Simulation summary

r2SCAN meta-GGA predicts that HfMoSi [P3m1] (remark: without LO-TO splitting) has a top optical phonon of 429 cm⁻¹.

DFT (PBEsol) predicts that HfN₂V [R3m] has a lowest optical phonon at the zone centre (negative if imaginary) of 125.5 cm⁻¹.

DFT-LDA predicts that rhombohedral BaO₃Ti has a volume of 12 Å³ per atom. As measured, it has a volume of 12.84 Å³/atom (diffraction).

MACE-MPA-0 (machine-learned potential) gives A7 Sb (+1% uniaxial strain along [1-100], other dimensions held) (remark: doubtful: it relaxed to a cell whose proportions differ from the given one's by over 8%) an energy relative to the unstrained cell of 0.724 meV/atom and a uniaxial stress, positive in tension of 0.708 GPa.

r2SCAN meta-GGA predicts that AlN₂W [P3m1] has an energy of formation of -0.7 eV per atom.

DFT (PBEsol) gives GaN₂Y [P-4m2] a lowest optical phonon at the zone centre (negative if imaginary) of 162.2 cm⁻¹, a mean electronic relative permittivity of 7.212 and a long-wavelength refractive index (mean over directions) of 2.686.

WC gives AgAl₃ [Cmmm] a calculated band gap of 0.0 eV.

DFT (PBEsol) gives Ca₂N [R-3m] a lattice constant a of 3.557 Å, a lattice constant c of 19.03 Å, a density of 2.249 g/cm³, a mean distance to the nearest neighbour of 2.401 Å, a shortest distance from Ca to its first shell of neighbours of 2.401 Å and a longest distance from Ca to its first shell of neighbours of 2.401 Å. In experiments on Ca2N (R-3m), a = 3.62 Å.

r2SCAN meta-GGA predicts that tetragonal Pt₂Si (+1% biaxial strain in the (001) plane) has a density of states within about 0.2 eV of the Fermi level of 0.271 states/eV per atom, a mean Fermi velocity of 9.804 10⁵ m/s, a Drude plasma energy (mean over directions) of 7.218 eV, a Drude plasma energy (in the basal plane) of 6.116 eV, a Drude plasma energy (along c) of 9.026 eV and a resistivity times mean free path, ρλ (mean over directions) of 10.84 10⁻¹⁶ Ω m².

PET-OMat-S (machine-learned potential) gives LaAu2B2 [I4/mmm] (remark: doubtful: the cell is unstable against strain in DFT) an elastic constant C11 of -158.8 GPa, an elastic constant C12 of 432.5 GPa, an elastic constant C13 of 102.7 GPa, an elastic constant C33 of 194.7 GPa and an elastic constant C44 of 46.75 GPa.

PET-MAD-S 1.6 (machine-learned potential) predicts that AlCaHSi [P3m1] has a volume of 17 Å³ per atom.

DFT (PBEsol) gives LaPbPd₂ [P4/mmm] a density of states within about 0.4 eV of the Fermi level of 0.536 states/eV per atom, a shear modulus (Hill average) of 20.11 GPa, a Young's modulus (Hill average) of 56.32 GPa, a highest zone-centre vibration of the computed cell of 126.8 cm⁻¹, a Poisson's ratio (Hill average) of 0.400 and a longitudinal speed of sound in a polycrystal of 3.343 km/s.